Within r²SCANh+SOC, Sn2CaS3 (No. 164) (at 1.5 GPa) is found to have an E_onset (α = 10 μm⁻¹) of 2.250 eV, a 589 nm reflectivity of 36.54 %, a refractive index n (λ = 589 nm) of 4.034, an extinction coefficient κ (λ = 589 nm) of 0.297, a refractive index n (λ = 193 nm) of 1.335 and an extinction coefficient κ (λ = 193 nm) of 2.149.

Mg2GeO4 (No. 139) was studied in MS0, where its E_onset (α = 10 μm⁻¹) equals 5.421 eV, its 589 nm reflectivity equals 8.680 %, its refractive index n (λ = 589 nm) equals 1.835, its extinction coefficient κ (λ = 589 nm) equals 0.000, its refractive index n (λ = 193 nm) equals 2.106 and its extinction coefficient κ (λ = 193 nm) equals 0.287. In experiments on Mg2GeO4 (spinel, Fd-3m), the refractive index is 1.768 (at 589 nm).

Ga3InAsSb3 (No. 38) (in the unit cell of InAl3AsSb3) was studied in r²SCAN, where its E_onset (α = 10 μm⁻¹) equals 1.498 eV, its 589 nm reflectivity equals 42.24 %, its refractive index n (λ = 589 nm) equals 4.150, its refractive index n (λ = 193 nm) equals 0.866 and its extinction coefficient κ (λ = 193 nm) equals 2.323.

Within HSE, GeH4 (No. 19) is found to have an E_onset (α = 10 μm⁻¹) of 7.637 eV, a 589 nm reflectivity of 5.277 %, a refractive index n (λ = 589 nm) of 1.597, an extinction coefficient κ (λ = 589 nm) of 0.000, a refractive index n (λ = 193 nm) of 1.940 and an extinction coefficient κ (λ = 193 nm) of 0.000.

Mg2BeSeTe2 (No. 44) ((010) plane strained biaxially by +1.2%) was studied in GGA-PBEsol, where its E_onset (α = 10 μm⁻¹) equals 3.361 eV, its 589 nm reflectivity equals 23.38 %, its refractive index n (λ = 589 nm) equals 2.871, its extinction coefficient κ (λ = 589 nm) equals 0.057, its refractive index n (λ = 193 nm) equals 1.532 and its extinction coefficient κ (λ = 193 nm) equals 2.398.

ordered Cd0.625Hg0.375S (No. 156) (P3m1 site ordering, fraction of unlike pairs = 38%) was studied in r²SCAN, where its E_onset (α = 10 μm⁻¹) equals 2.623 eV, its 589 nm reflectivity equals 20.62 %, its refractive index n (λ = 589 nm) equals 2.610, its extinction coefficient κ (λ = 589 nm) equals 0.347, its refractive index n (λ = 193 nm) equals 2.495 and its extinction coefficient κ (λ = 193 nm) equals 1.128.

GaPtHfLi (No. 216) was studied in HSE12s, where its E_onset (α = 10 μm⁻¹) equals 2.457 eV, its 589 nm reflectivity equals 43.01 %, its refractive index n (λ = 589 nm) equals 4.811, its extinction coefficient κ (λ = 589 nm) equals 0.000, its refractive index n (λ = 193 nm) equals 2.112 and its extinction coefficient κ (λ = 193 nm) equals 3.018.

Pb2ZrCaO6 (No. 216) was studied in HSE, where its E_onset (α = 10 μm⁻¹) equals 4.950 eV, its 589 nm reflectivity equals 13.66 %, its refractive index n (λ = 589 nm) equals 2.172, its extinction coefficient κ (λ = 589 nm) equals 0.000, its refractive index n (λ = 193 nm) equals 2.221 and its extinction coefficient κ (λ = 193 nm) equals 1.299.

GaAuOS (No. 14) was studied in r²SCAN, where its E_onset (α = 10 μm⁻¹) equals 3.254 eV, its 589 nm reflectivity equals 19.50 %, its refractive index n (λ = 589 nm) equals 2.582, its extinction coefficient κ (λ = 589 nm) equals 0.000, its refractive index n (λ = 193 nm) equals 1.913 and its extinction coefficient κ (λ = 193 nm) equals 1.590.

anti-La2O3-type Mg3N2 was studied in r²SCAN, where its E_onset (α = 10 μm⁻¹) equals 3.700 eV, its 589 nm reflectivity equals 15.97 %, its refractive index n (λ = 589 nm) equals 2.331, its extinction coefficient κ (λ = 589 nm) equals 0.000, its refractive index n (λ = 193 nm) equals 2.376 and its extinction coefficient κ (λ = 193 nm) equals 0.976. In the lab, Mg3N2 (Ia-3) shows a refractive index of 2.3 (film, at 886 nm, spectroscopic ellipsometry).

coesite (SiO2) (C2/c) was studied in GGA-PBEsol, where its E_onset (α = 10 μm⁻¹) equals 7.443 eV, its 589 nm reflectivity equals 6.157 %, its refractive index n (λ = 589 nm) equals 1.660, its extinction coefficient κ (λ = 589 nm) equals 0.000, its refractive index n (λ = 193 nm) equals 1.898 and its extinction coefficient κ (λ = 193 nm) equals 0.003. Experiment gives SiO2 (C2/c) a refractive index of 1.52 (moganite, at 589 nm, mean index).

Within evGW0@r²SCAN, Bi6O8Se (R-3) is found to have an E_onset (α = 10 μm⁻¹) of 3.411 eV, a 589 nm reflectivity of 20.05 %, a refractive index n (λ = 589 nm) of 2.622, an extinction coefficient κ (λ = 589 nm) of 0.000, a refractive index n (λ = 193 nm) of 2.045 and an extinction coefficient κ (λ = 193 nm) of 1.642.